Simulation summary

## rhombohedral Lu2PbI2 (R-3m), biaxial ε∥ = -0.75%, (0001) plane
r2SCAN+D3(BJ) results
volume: 33.5 Å³ per atom

## TiSeHI (R3m)
HSE06+D3 results
remark: without LO-TO splitting
top optical phonon: 946 cm⁻¹

## W2CuPd3 (Pmm2), on the lattice of W2PtPd3
WC results
density of states within about 0.2 eV of the Fermi level: 0.588 states/eV per atom

## rhombohedral aluminium monotelluride (R3m)
HSE06+D3(BJ) results
calculated smallest direct gap: 2.439 eV

## Sc4Ir2Pt (R-3m)
MACE-MPA-0 (machine-learned potential) results
bulk modulus: 124 GPa

## cubic distrontium germanide (Fm-3m), uniaxially strained by -1.5% along [111]
PBEsol results
volume: 35.9 Å³ per atom
lab value: unstrained Sr2Ge (Pnma): volume 33.67 Å³/atom (diffraction)

## tetragonal MgAs2 (I4122)
PET-OMAD-S (machine-learned potential) results
energy of formation: -0.31 eV per atom

## rhombohedral Ru2CoAl4 (R-3m)
r2SCAN+rVV10 results
density of states within about 0.2 eV of the Fermi level: 0.489 states/eV per atom

## orthorhombic YTeI (Pmmn)
optB88-vdW results
lowest optical phonon at the zone centre (negative if imaginary): 41.64 cm⁻¹

## tetragonal Ti2RhNi (P4/mmm), at the lattice parameters of Sc2RhNi
r²SCAN results
density of states within about 0.2 eV of the Fermi level: 1.471 states/eV per atom
mean Fermi velocity: 2.582 10⁵ m/s

## L21 TiFe2Ga
r²SCAN results
density of states within about 0.4 eV of the Fermi level: 0.738 states/eV per atom
spin polarisation near the Fermi level: -79.56 %
largest spin moment on one atom: 0.793 μB

## LiO2Cl (Cmcm), at 3 GPa
LDA results
volume: 11.4 Å³ per atom
lab value: LiO2Cl (P42/ncm) at ambient pressure: volume 14.35 Å³/atom (293 K, diffraction)

## WTiMo2C4 (Pmm2)
MS2 results
density of states within about 0.2 eV of the Fermi level: 0.516 states/eV per atom

## downeyite (selenious anhydride), biaxial ε∥ = -1%, (001) plane
HSE06+D3(BJ) results
volume: 14.1 Å³ per atom
lab value: unstrained SeO2 (P42/mbc): volume 14.75 Å³/atom (286 K, diffraction)

## tetragonal Li2AuCu3 (P4/mmm), at the lattice parameters of Pd2AuCu3
PBEsol results
lowest optical phonon at the zone centre (negative if imaginary): 77.23 cm⁻¹

## SrTiPt2Sn (I-4m2)
PBEsol results
elastic constant C33: 183.7 GPa
elastic constant C44: 29.62 GPa
Poisson's ratio (Hill average): 0.375
longitudinal speed of sound in a polycrystal: 3.912 km/s
transverse speed of sound in a polycrystal: 1.751 km/s
elastic Debye temperature: 212.8 K